Calculated properties

We ran DFT (PBEsol) on cubic Pd₇Cd [Fm3̄m, no. 225] (+1.2% (110) biaxial strain) and found that its volume is 15 Å³/atom.

When monoclinic Ir₃Co₄Ru [Cm, no. 8] is calculated with PET-OMat-S (machine-learned potential), the volume is 13 Å³/atom.

When In8Al2As8BiSb [Pm] is calculated with PET-MAD-S 1.6 (machine-learned potential), the volume is 29 Å³/atom.

We ran rev-vdW-DF2 on TeO2 [C2/c] and found that its volume is 16 Å³/atom. In the lab, TeO2 (P41212) shows a volume of 14.70 Å³/atom (diffraction).

We ran GFN1-xTB (tight binding) on Ga3Al2P4As [R3m] and found that its volume is 22 Å³/atom.

We ran rev-vdW-DF2 on NbPt2SSe5 [P3m1] (at 1 GPa) and found that its volume is 21 Å³/atom.

We ran PET-OMat-S (machine-learned potential) on monoclinic IrNiCu₂ [C2/m, no. 12] (+1% (100) biaxial strain) and found that its volume is 12 Å³/atom.

When tetragonal MnPd [P4/mmm, no. 123] (+2% (001) biaxial strain) is calculated with r2SCAN meta-GGA (remark: not the ground state; doubtful: it relaxed to a cell whose proportions differ from the given one's by over 8%), the volume is 15 Å³/atom. When unstrained MnPd (P4/mmm) is measured, the volume is 14.84 Å³/atom (diffraction).

When monoclinic YSc₂AlN₄ [C2/m, no. 12] (-1% (010) biaxial strain) is calculated with r2SCAN meta-GGA, the volume is 11 Å³/atom.

When orthorhombic ZrV₂N [Cmmm, no. 65] (at 5 GPa) is calculated with SevenNet-l3i5 (machine-learned potential), the volume is 13 Å³/atom.

When monoclinic Y₄SnBiS₂ [P2/m, no. 10] is calculated with vdW-DF3-opt2, the volume is 25 Å³/atom.

When tetragonal Sr₂PbSnO [P4/mmm, no. 123] is calculated with HSE06 hybrid DFT, the volume is 26 Å³/atom.

When tetragonal MgZn₇Te₈ [I4̄2m, no. 121] is calculated with r2SCAN meta-GGA, the volume is 29 Å³/atom.

We ran DFT (PBEsol) on Sc2Pb [P4/nmm] and found that its volume is 24 Å³/atom.

When tetragonal NbWPt₆ [P4/mmm, no. 123] is calculated with MACE-MPA-0 (machine-learned potential), the volume is 16 Å³/atom.

We ran r2SCAN meta-GGA on orthorhombic CdSnP₂ [Pmn2₁, no. 31] and found that its volume is 26 Å³/atom.